{"formula": "AlOsRu6Ti6 (01-12)", "sg": "R-3m", "xc": "r2SCAN", "surface energy [J/m²]": 3.10}
{"formula": "Sr9Y2Bi2Se9", "sg": "C2/m", "case": "no spin", "xc": "r2SCAN", "density [g/cm³]": 5.08, "cohesive energy [eV/atom]": 4.44}
{"formula": "CuGa2LiO4", "sg": "Pc", "case": "nonmagnetic calculation", "xc": "HSE06", "calculated band gap [eV]": 1.62}
{"formula": "KCu3Ni3Sc(P2O7)4", "sg": "P1", "xc": "r²SCAN+U", "volume [Å³ per atom]": 11.1}
{"formula": "AlCo2Ho2 (001)", "sg": "Immm", "xc": "RPBE", "remark": "on (001), nearest to Al and Co", "barrier to splitting adsorbed N2 in RPBE [eV]": 1.02, "energy of N2's fragments side by side in RPBE [eV]": -0.35, "transition-state energy for splitting N2 in RPBE [eV]": 0.57}
{"formula": "Al8Sb2Te9", "sg": "P21", "xc": "HSE06", "calculated least direct gap [eV]": 1.98, "calculated band gap with spin-orbit coupling [eV]": 1.65}
{"formula": "RbTe3W3 (12-30)", "sg": "P63/m", "xc": "r²SCAN+rVV10", "surface energy [J/m²]": 0.33}
{"formula": "boric oxide", "sg": "Cmcm", "xc": "r2SCAN", "density [g/cm³]": 2.32, "energy above competing phases [meV/atom]": 35, "cohesive energy [eV/atom]": 6.69, "experimental value": "B2O3 (amorphous): density = 1.81 g/cm³ (298 K); B2O3 (phase not stated): cohesive energy = 748.81 kcal/mol (single crystal, 0 K)"}
{"formula": "Gd2LiN8NaSi4 (101)", "sg": "Pca21", "xc": "r2SCAN", "surface energy [J/m²]": 1.74}
{"formula": "MoO8RuSr2", "sg": "I-4", "xc": "r2SCAN", "mean surface energy of the equilibrium shape [J/m²]": 0.58, "share of the equilibrium shape on its main form of face [%]": 53, "flatness of the equilibrium shape": 1.19, "elongation of the equilibrium shape": 1, "sphericity of the equilibrium shape": 0.93, "formation energy of a 5 nm particle [eV per atom]": -2.221}
{"formula": "TaNb2O4(PO4)2F", "sg": "P21/c", "xc": "r²SCAN+rVV10", "bulk modulus [GPa]": 69}
{"formula": "Ag15B16CuO32", "sg": "P1", "xc": "r²SCANh", "volume [Å³ per atom]": 14.2}
{"formula": "Ni12Zn9Sn2Ge", "sg": "Cm", "xc": "r2SCAN", "bulk modulus [GPa]": 163}
{"formula": "N6Zr5", "sg": "C2/m", "xc": "r2SCAN", "density [g/cm³]": 6.26, "energy above competing phases [meV/atom]": 16, "cohesive energy [eV/atom]": 7.04, "states at Fermi level [per eV per atom]": 0.32}
{"formula": "As4Ba2O2TaTi3", "sg": "Cmmm", "xc": "r2SCAN", "density [g/cm³]": 6.30, "energy above competing phases [meV/atom]": 50, "cohesive energy [eV/atom]": 5.30, "states at Fermi level [per eV per atom]": 0.31}
{"formula": "TiGaSb", "sg": "P4/nmm", "xc": "r2SCAN", "bulk modulus [GPa]": 93}
{"formula": "CsN40Si16Ta14W2", "sg": "Amm2", "xc": "r2SCAN", "volume [Å³ per atom]": 13.1}
{"formula": "Ca2Na2O8PtTe", "sg": "P21/c", "xc": "a learned potential, on a structure that the potential relaxed and DFT didn't", "volume by a learned potential, on a structure that it relaxed and DFT didn't [Å³ per atom]": 12.27, "formation energy by a learned potential, on a structure that it relaxed and DFT didn't [eV per atom]": -1.945, "energy above rivals by a learned potential, on a structure that it relaxed and DFT didn't [meV per atom]": 52}
{"formula": "MnRh2Zn", "sg": "Fm-3m", "xc": "r2SCAN", "shear modulus [GPa]": 83, "Young's modulus [GPa]": 218}
{"formula": "GdKO16Sn12Sr2", "sg": "P3", "xc": "r2SCAN", "shear modulus [GPa]": 19, "Young's modulus [GPa]": 48}
{"formula": "hexagonal InNi2", "xc": "PBEsol", "volume [Å³ per atom]": 13.4, "experimental value": "volume = 13.56 Å³/atom (diffraction)"}
{"formula": "BeRe5Zr3", "sg": "R-3", "xc": "r2SCAN", "calculated band gap [eV]": 0.00}
{"formula": "MnNi3", "sg": "P63/mmc", "xc": "r2SCAN", "formation energy [eV per atom]": -0.17}
{"formula": "AlBMg2O5", "sg": "Pbam", "case": "ion: Mn2+", "xc": "a hybrid's calculation of manganese's light (HSE06 ΔSCF on r²SCAN+U's structure, scaled to measurement)", "energy of Mn²⁺'s emission [eV]": 1.5}